crystal	space group	case	lab value	method	remark	result
CaZnO2	R-3m	-	-	DD-r2SCANH	-	computed lowest direct band-gap energy E_dir 5.540 eV
Rb2AuAgSe2 (rubidium gold silver selenide)	C2/m, monoclinic	-	-	evGW0@r2SCAN	-	computed lowest direct band-gap energy E_dir 2.909 eV
La2Zn2AsSbO2	P4mm	+2.4% biaxial strain in the (001) plane, other dimensions held	-	AM05	doubtful: the gap is so narrow that the bands may be crossed or inverted	computed lowest direct band-gap energy E_dir 0.036 eV
ZnSnCl6 (zinc tin chloride)	R-3, rhombohedral	-	-	HSE06	-	computed lowest direct band-gap energy E_dir 3.145 eV; direction-averaged hole mass m_h (harmonic mean) 1.115 m0
Ca2TlIO6	R3, rhombohedral	-	-	PBEsol	-	computed lowest direct band-gap energy E_dir 2.218 eV
BaCu2Te2	I4/mmm	-	-	r2SCANh	-	computed lowest direct band-gap energy E_dir 0.900 eV
AlAg2InO4 (aluminum silver indium oxide)	P-3m1, trigonal	-	-	DSH	-	computed lowest direct band-gap energy E_dir 3.718 eV
Ga2Al5P4Sb3	R3m, rhombohedral	under biaxial strain of +1.5% in the (11-20) plane	-	PBE0+SOC	-	computed lowest direct band-gap energy E_dir 0.880 eV; energy relative to the unstrained structure 5.142 meV per atom; average in-plane stress (tensile positive) 2.265 GPa
chalcopyrite AgInTe2	-	-	smallest direct gap = 1.12 eV (300 K, absorption)	HSE06	-	computed lowest direct band-gap energy E_dir 0.958 eV
intermetallic LiHfPdIn	F-43m, cubic	-	-	HSE06	-	computed lowest direct band-gap energy E_dir 1.605 eV
Na2AgSb (sodium silver antimonide)	Cmcm, orthorhombic	-	-	PBEsol	-	computed lowest direct band-gap energy E_dir 0.585 eV
SnBrI3	P21, monoclinic	at 4 GPa	-	EV93	-	computed lowest direct band-gap energy E_dir 1.323 eV
CsPbCO3F	P-6m2, hexagonal	-	-	r2SCAN	-	computed lowest direct band-gap energy E_dir 4.284 eV
Sr3Zn3BiAs2H3	R3, rhombohedral	-	-	r2SCAN+D3(BJ)-ATM	-	computed lowest direct band-gap energy E_dir 1.500 eV
CaGeO3	R-3, rhombohedral	-	-	PBEsol	-	computed lowest direct band-gap energy E_dir 4.309 eV
AuAlS2 (gold aluminum sulfide)	P63/mmc, hexagonal	-	-	evGW@r2SCAN	-	computed lowest direct band-gap energy E_dir 3.064 eV
KTlSeS	Ima2, orthorhombic	-	-	HISS+SOC	-	computed lowest direct band-gap energy E_dir 2.382 eV
ZrPtGe (zirconium platinum germanide)	F-43m, cubic	-	-	HSE06	-	computed lowest direct band-gap energy E_dir 2.471 eV
Al5N2P2As	Imm2, orthorhombic	-	-	TASK	-	computed lowest direct band-gap energy E_dir 2.651 eV
Sr4As2BrI	R-3m, rhombohedral	-	-	HSE06	-	computed lowest direct band-gap energy E_dir 2.247 eV
RbAu3S2 (rubidium gold sulfide)	P-3m1, trigonal	-	-	B1WC	-	computed lowest direct band-gap energy E_dir 3.170 eV
InGa3Te3S	P3m1, trigonal	under biaxial strain of +1% in the (0001) plane	-	MN15	-	computed lowest direct band-gap energy E_dir 2.224 eV
GaAl2P2As	Imm2, orthorhombic	-	-	LDA	-	computed lowest direct band-gap energy E_dir 1.490 eV
B1 ZnO	-	uniaxial strain ∥ [111]: -1.5%	unstrained ZnO (P63mc): band gap = 3.37 eV (powder, 10 K, photoluminescence)	HLE17	-	computed lowest direct band-gap energy E_dir 2.920 eV
HfZr2S6 (hafnium zirconium sulfide)	R-3, rhombohedral	-	-	DD-r2SCANH	-	computed lowest direct band-gap energy E_dir 2.489 eV
Sr2AlBiO6 (strontium aluminum bismuth oxide)	I4/m, tetragonal	-	-	HSE06	-	computed lowest direct band-gap energy E_dir 2.400 eV
PbSn4S5 (lead tin sulfide)	C2/m, monoclinic	fixed PbSn4Se5 cell	-	HSE06	-	computed lowest direct band-gap energy E_dir 0.371 eV
ScInN2	R3m	+1.5% uniaxial strain along [0001]	-	AM05	-	computed lowest direct band-gap energy E_dir 1.311 eV
AgAlSiS4	I-4, tetragonal	-	-	B1WC	-	computed lowest direct band-gap energy E_dir 4.269 eV
Rb2BaPtO4 (rubidium barium platinum oxide)	I-4m2, tetragonal	-	-	HSE06	doubtful	computed lowest direct band-gap energy E_dir 0.636 eV
Ag2Ga2STe3	C2	at 4.5 GPa	-	HISS+SOC	-	computed lowest direct band-gap energy E_dir 1.957 eV
K3LuTa2O8	P-3m1	-	-	r2SCAN	-	computed lowest direct band-gap energy E_dir 5.011 eV